First-principles data

## Pd₅AuCu₂ (space group I4/mmm)
HSE12s results
computed band gap: 0.00 eV

## Lu₃CuO₆ (space group P1̄)
hybrid DFT (HSE06) results
longest distance from O to its first shell of neighbours: 2.267 Å

## LiSi₂P₃ (space group Imm2)
SevenNet-l3i5 (machine-learned potential) results
volume: 19.1 Å³ per atom

## GePb₂Te₃ (space group P3̄m1)
PET-OMat-S (machine-learned potential) results
remark: without LO-TO splitting
highest zone-center phonon frequency: 137 cm⁻¹

## HfNb2Si2C5 (space group P3m1)
DFT (r2SCAN) results
computed band gap: 0.00 eV

## In₅As₃SO₂ (space group Pmm2)
PET-OMat-S (machine-learned potential) results
volume: 27.3 Å³ per atom

## NaCuC2 (space group P4/mmm)
DFT (r2SCAN) results
lattice constant a: 3.725 Å
lattice constant c: 4.913 Å
density: 2.692 g/cm³
mean distance to the nearest neighbour: 1.757 Å
shortest distance from C to its first shell of neighbours: 1.244 Å
longest distance from C to its first shell of neighbours: 1.244 Å
lab value: a = 3.766 Å (X-ray powder diffraction)

## Mg₂Cd₂Zn₂Te₅S (space group C2)
SevenNet-0 (machine-learned potential) results
remark: without LO-TO splitting
highest zone-center phonon frequency: 293 cm⁻¹

## CsRbLiRhBr₆ (space group P3m1), +1.5% isotropic strain within the (112̄0) plane
DFT-PBEsol results
computed band gap: 1.43 eV

## Ta6TeS3 (space group Amm2)
r2SCAN+D3(BJ) results
mean distance from S to its 5 nearest neighbours: 2.565 Å

## YAl₃N₄ (space group I4̄2m)
DFT (r2SCAN) results
lowest optical phonon at the zone centre (negative if imaginary): 238.0 cm⁻¹
mean electronic relative permittivity: 5.115
long-wavelength refractive index (mean over directions): 2.262
birefringence (extraordinary less ordinary index): 0.014

## ordered Zn₀.₂Cd₀.₈Se (space group I4̄)
hybrid DFT (HSE06) results
remark: without LO-TO splitting
highest zone-center phonon frequency: 198 cm⁻¹

## CaRhSi₅ (space group P4/mmm), in the unit cell of CaRhAl₅
DFT-PBEsol results
mean distance to the nearest neighbour: 2.649 Å
mean distance from the Si site to its first shell of neighbours: 2.913 Å

## CuIn₂AsSe₂ (space group I4̄m2), -1.5% isotropic strain within the (001) plane
DFT (r2SCAN) results
lattice constant a: 4.148 Å
lattice constant c: 17.85 Å
density: 5.688 g/cm³
mean distance to the nearest neighbour: 2.520 Å
shortest distance from In to its first shell of neighbours: 2.610 Å
longest distance from In to its first shell of neighbours: 2.628 Å

## Lu₂SiSe (space group P4/mmm)
MS-B86bl results
density of states within about 0.2 eV of the Fermi level: 0.183 states/eV per atom
mean Fermi velocity: 5.971 10⁵ m/s

## CdZnSi₂SbP₃ (space group P1)
DFT (r2SCAN) results
computed band gap: 1.22 eV

## TaVMn (space group Imma)
DFT (LDA) results
density of states within about 0.2 eV of the Fermi level: 1.080 states/eV per atom

## ordered GaAs₀.₅Sb₀.₅ (space group P3m1), at 8 GPa
DFT-PBEsol results
remark: without LO-TO splitting
highest zone-center phonon frequency: 288 cm⁻¹

## Pb₂Sn₂SeTe₃ (space group R3m), under biaxial strain of +1% in the (0001) plane, other dimensions fixed
PBEsol0 results
computed smallest direct gap: 1.100 eV
energy relative to the unstrained cell: 2.080 meV/atom
mean in-plane stress, positive in tension: 1.030 GPa

## Sn4GeSi3 (space group R3m)
hybrid DFT (HSE06) results
bulk modulus: 55 GPa

## Cd₂SnSiP₄ (space group I4̄), -2.4% isotropic strain within the (110) plane
DFT-PBEsol results
computed band gap: 1.15 eV

## KCdSbBr₃Cl₃ (space group P1)
DFT (LDA) results
remark: doubtful: it relaxed to a cell whose proportions differ from the given one's by over 8%
hole mass (harmonic mean over directions): 1.283 m_e
energy of mixing from KCdSbCl6 and KCdSbBr6 in the P312 structure: -3.487 meV/atom

## GaCl₂Br (space group C2/m)
r2SCAN+D3(BJ) results
lowest optical phonon at the zone centre (negative if imaginary): 36.96 cm⁻¹

## RuRh2Pt (space group I-4m2)
TPSS results
remark: doubtful: it includes the strain energy of another functional's geometry
formation energy: 0.01 eV per atom

## AgInSb (space group P4/nmm)
MACE-MPA-0 (machine-learned potential) results
volume: 26.5 Å³ per atom

## In₂GaAlSb₂P₂ (space group P1)
PET-OMat-S (machine-learned potential) results
formation energy: -0.22 eV per atom

## PdNiAgIn₂ (space group P3m1)
DFT (r2SCAN) results
lattice constant a: 4.370 Å
lattice constant c: 5.465 Å
density: 9.234 g/cm³
mean distance to the nearest neighbour: 2.651 Å
shortest distance from Ag to its first shell of neighbours: 2.724 Å
longest distance from Ag to its first shell of neighbours: 2.999 Å

## K₂HfF₄BrCl (space group Cm), at 6 GPa
N12-SX results
computed band gap: 6.47 eV

## FeB-type TiSi (space group Pnma), +1.12% shear strain between [100] and [010]
DFT-PBEsol results
remark: without LO-TO splitting
highest zone-center phonon frequency: 466 cm⁻¹

## GeSi₄C (space group Imm2)
SCAN results
remark: doubtful: it includes the strain energy of another functional's geometry
formation energy: 0.30 eV per atom

## Mg5SeTe4 (space group I-4m2), -3% biaxial strain in the (001) plane, other dimensions held
DFT-PBEsol results
lowest optical phonon at the zone centre (negative if imaginary): 31.17 cm⁻¹
mean electronic relative permittivity: 5.516
long-wavelength refractive index (mean over directions): 2.349
birefringence (extraordinary less ordinary index): 0.008

## Cu₃NbSe₃Te (space group R3m)
WC results
volume: 22.7 Å³ per atom